Computed values

r2SCAN+rVV10 gives rhombohedral InS (space group R3m) a calculated smallest direct gap of 1.208 eV. As measured, InS (Pnnm) has a smallest direct gap of 2.45 eV (single crystal, 290 K, electroreflectance).
PET-OMAD-S (machine-learned potential) predicts that trigonal Ga5AlN5P (space group P3m1) has a bulk modulus of 155 GPa.
MACE-MPA-0 (machine-learned potential) predicts that Cs2AuAsI6 (space group P4/mmm) has a lowest optical phonon at the zone centre (negative if imaginary) of -48.56 cm⁻¹.
PBE gives rhombohedral In3AlO6 (space group R32) (R3 ordered phase, 38% dissimilar pairs) a density of 6.446 g/cm³, a mean distance to the nearest neighbour of 2.033 Å, a lattice constant a of 5.393 Å and a lattice constant c of 28.69 Å.
LDA (VWN) gives β′-TaRu a density of states within about 0.2 eV of the Fermi level of 1.028 states/eV per atom and a mean Fermi velocity of 4.784 10⁵ m/s.
r2SCAN gives monoclinic CdSO3 (space group P2_1/m) a formation energy of -1.31 eV per atom.
LDA predicts that cubic Mg3Bi (space group Pm-3m) (same cell size and shape as Mg3Sb) has a density of states within about 0.2 eV of the Fermi level of 0.354 states/eV per atom.
rev-vdW-DF2 gives rhombohedral GeBiGaTe4 (space group R3m) ((0001) biaxial strain, ε = +2%) a volume of 30.1 Å³ per atom.
SevenNet-0 (machine-learned potential) gives orthorhombic MgPdO2 (space group Pmna) a shear modulus (Hill average) of 29.72 GPa, a Young's modulus (Hill average) of 82.39 GPa, a Poisson's ratio (Hill average) of 0.386, a longitudinal speed of sound in a polycrystal of 5.449 km/s, a transverse speed of sound in a polycrystal of 2.348 km/s and an elastic Debye temperature of 340.1 K.
PBEsol predicts that hexagonal CoAl7 (space group P-6m2) has a density of states within about 0.2 eV of the Fermi level of 0.439 states/eV per atom, a spin polarisation near the Fermi level of -10.22 % and a largest spin moment on one atom of 0.410 μB.
HSE06@PBE gives a sheet of PbSnCl4 (uniaxially strained by +4% along a shortest lattice vector) (remark: doubtful: the step to a band edge, which was taken from another method's bands, may not hold here) an ionization potential of 7.39 eV.
PBEsol gives rhombohedral TiBiFe2O6 (space group R3) (-0.8% uniaxial deformation along [0001]) a lattice constant a of 5.280 Å, a lattice constant c of 13.94 Å, a density of 6.872 g/cm³, a mean distance to the nearest neighbour of 1.985 Å, a shortest distance from Fe to its first shell of neighbours of 1.951 Å and a longest distance from Fe to its first shell of neighbours of 2.149 Å.
PBEsol predicts that TlInP2 (space group R3m) has a lowest optical phonon at the zone centre (negative if imaginary) of 43.16 cm⁻¹.
PBEsol predicts that monoclinic WGeSi2O8 (space group C2/m) (+1% axial strain along [010] at fixed cross-section) has an energy relative to the unstrained cell of 1.294 meV/atom and a uniaxial stress, positive in tension of 5.109 GPa.
PBE predicts that rhombohedral CuAlTi2O6 (space group R3) (-3% uniaxial deformation along [1-100]) has a lowest optical phonon at the zone centre (negative if imaginary) of 73.51 cm⁻¹.
PBEsol gives Hf2TiNbN4 (space group R3m) (-1% biaxial strain in the (0001) plane) a strain normal to the (0001) plane of 0.904 %.
PBEsol predicts that trigonal InGaAlP3 (space group P3m1) has a formation energy of -0.37 eV per atom.
PBE+D3(BJ) predicts that cubic Na3SbSe4 has a volume of 25.4 Å³ per atom. Measurements on it find a volume of 26.38 Å³/atom (diffraction).
PBEsol gives hexagonal W2Mn3Si (space group P6_3/mmc) (without spin polarization) a lattice constant a of 4.711 Å, a lattice constant c of 7.636 Å, a density of 12.69 g/cm³ and a mean distance to the nearest neighbour of 2.450 Å.
PBE predicts that Cr6GaPb (space group Pm-3) has a density of states within about 0.2 eV of the Fermi level of 0.784 states/eV per atom.
PBE+rVV10L gives cubic VTiO3 (space group Pm-3m) (under 4 GPa) a calculated band gap of 0.00 eV.
MACE-MPA-0 (machine-learned potential) predicts that IrCo (space group R-3m) (+1% biaxial strain in the (0001) plane, other dimensions held) has an energy relative to the unstrained cell of 6.028 meV/atom and a mean in-plane stress, positive in tension of 7.175 GPa.
PBE+D3(BJ) gives trigonal GaAlN2 (space group P3m1) ((0001) biaxial strain, ε = +1.5%) a calculated smallest direct gap of 2.755 eV.
LDA predicts that zinc-blende ZnS has a Poisson's ratio (Hill average) of 0.311, a longitudinal speed of sound in a polycrystal of 5.610 km/s, a transverse speed of sound in a polycrystal of 2.938 km/s and an elastic Debye temperature of 368.9 K. Measurements on it find a Poisson's ratio of 0.318 (zincblende, polycrystal, CVD multispectral grade), a longitudinal speed of sound of 5.31 km/s (sphalerite, mean value for mineral), a transverse speed of sound of 2.56 km/s (sphalerite) and a Debye temperature of 340 K (β (cubic), single crystal).
PBE predicts that ZrTaSi2 (space group Pmc21) has a volume of 16.5 Å³ per atom.
PBEsol predicts that orthorhombic Zn4Ga7Al (space group Amm2) has a calculated band gap of 0.00 eV.
PBEsol predicts that cubic MgZnGa4O8 (space group F-43m) has a hole mass (harmonic mean over directions) of 2.401 m_e.
PBEsol predicts that trigonal Ge2SbGaTe5 (space group P3m1) (under 3 GPa) has a density of states within about 0.2 eV of the Fermi level of 0.281 states/eV per atom.
PBEsol predicts that rhombohedral HfTi3VN5 (space group R3m) (remark: doubtful: it includes the strain energy of another functional's geometry) has a formation energy of -1.98 eV per atom.
PBE gives monoclinic Pt3NiGeSi3 (space group Pm) (-1% uniaxial deformation along [100]) a density of states within about 0.2 eV of the Fermi level of 0.282 states/eV per atom.
PBEsol gives ScGa3Al2N6 (space group P3m1) a static dielectric constant of 10.6.
PBEsol gives Ga3AlP4 (space group Amm2) (at 4.5 GPa) (remark: doubtful) a mean electron effective mass of 0.41 electron masses.